Computed values

crystal; space group; case; experiment; method; theoretical energy band gap [eV]
Nb₂AlW₁₂; No. 87; -; -; r²SCAN+SOC; 0.0
hafnium trisulfide (HfS₃); No. 63; under biaxial strain of +2% in the (010) plane; unstrained HfS3 (monoclinic P2_1/m, P21/m): band gap = 2.45 eV (single crystal, UV-VIS absorption); HSE06+D3; 1.9
C36H22Br3N10; P-1; -; -; HSE06+D3(BJ); 0.5
T′-lanthanum cuprate; No. 139; under +1.2% shear between [100] and [001]; -; r2SCAN; 0.0
MgLa₃N; No. 47; (010)-plane biaxial strain: -3%, cell clamped out of plane; -; HSE12s; 0.0
AuGaClBr₃; No. 1; -; -; DD-r²SCANH; 5.0
LiC₁₂; -; 2D form; -; r²SCAN+rVV10; 0.0
BaHSeI; No. 186; lattice fixed to that of BaHSI; -; DD-PBE0; 5.1
KYCoCl₆; No. 149; -; -; BEEF-vdW; 0.0
β-tin Si; I41/amd; -; Si (phase not stated): band gap = 1.12 eV (indirect, intrinsic); HSE12; 0.0
C10F8; P21/c; at 0.5 GPa; -; HSE06+D3; 4.0
Mn₂FeGaN; No. 123; -; -; HSE06; 0.0
TlSiP; No. 160; -; -; SCAN; 0.0
WNb₂Pt; No. 38; -; -; LDA; 0.0
LaTeSe₂O; No. 129; (001)-plane biaxial strain: +2.25%, cell clamped out of plane; -; MVS; 0.0
Ca₂ScBiO₆; No. 225; -; -; QSGW; 5.5
PtAl3; P63/mmc; -; -; OFR2; 0.0
InAl₂P₃; No. 12; under 0.5 GPa pressure; -; SCAN; 0.8
In5Ga3Se8; Pm; on the lattice of In5Ga3S8; -; r²SCANh; 1.1
Zn₇Cu; No. 69; under biaxial strain of -4.5% in the (010) plane; -; HSE06; 0.0
Ti₂MoNi; No. 225; -; -; rSCAN; 0.0
CuH; P63mc; -1.2% biaxial strain in the (0001) plane; -; WC; 0.4
Fe₄IrNiGe₂; No. 115; -; -; OFR2; 0.0
Ge13C; Imm2; -; -; r2SCAN; 0.0
Ag₂CuPO₄; No. 1; -0.8% uniaxial deformation along [001]; -; ωB97X; 6.7
La₄PbAsTe₂; No. 10; -; -; HSE06; 0.0
Ga₂B₄N₅As; No. 156; -; -; LDA; 0.0
Ag2ZnSiO4; Pc; -0.8% biaxial strain in the (001) plane; -; PBEsol; 0.5
PdS₂O₅; No. 15; under biaxial strain of +2.4% in the (010) plane; -; r²SCANh; 2.1
Al₃B₃N₃SbP₂; No. 157; -; -; PBEsol; 0.5
Zn₂Si₂PSb₂As; No. 5; (001)-plane biaxial strain: +4.5%, cell clamped out of plane; -; r²SCANh; 0.8
HfTi2Zn2Al2; P2/m; -; -; HSE12s; 0.0